Computed values

With LDA, we obtain for zircon-type HoPO$_4$ an isotropic shear modulus of 72.7 GPa, an isotropic Young's modulus of 191 GPa, an isotropic Poisson's ratio of 0.316, an elastic constant C11 of 328 GPa, an elastic constant C12 of 40.0 GPa and an elastic constant C13 of 111 GPa. In the lab, it shows a Young's modulus of 170 GPa (polycrystal, 98% dense) and a Poisson's ratio of 0.299 (polycrystal, 98% dense).
With HSEsol, we obtain for antifluorite Mg$_2$Pb an energy of formation of -0.17 eV per atom. In the lab, it shows a formation enthalpy of -52.72 kJ/mol, or -0.1821 eV/atom (antifluorite, 300 K).
Calculations on BaCuTeF in P4/nmm with vdW-DF3-opt2 yield a lattice constant a of 4.414 Å and a lattice constant c of 9.252 Å. As measured, BaCuTeF (P4/nmm) has a = 4.43, c = 9.371 Å (cell quoted from ICSD entry 245624).
With LDA, we obtain for triclinic Ce$_6$Si$_4$S$_{17}$ in P$\bar{1}$ a net moment of 0.22 μB per atom.
With revPBE+D3, we obtain for cubic Cr$_{23}$C$_6$ in Fm$\bar{3}$m an energy of formation of -0.11 eV per atom. As measured, it has a formation enthalpy of -87.2 kcal/mol (298 K).
With PBE, we obtain for c-Zr3N4 in I-43d a volume of 11.1 Å³ per atom. When it is measured, the volume is 10.94 Å³/atom (diffraction).
Calculations on orthorhombic CoNb$_2$O$_6$ in Pbcn with r²SCAN0 yield a computed least direct gap of 4.97 eV.
With PBE0, we obtain for Zn3In2S6 in P3m1 a computed least direct gap of 1.39 eV. Experimentally, Zn3In2S6 (P3m1) has a band gap of 2.8 eV (optical absorption).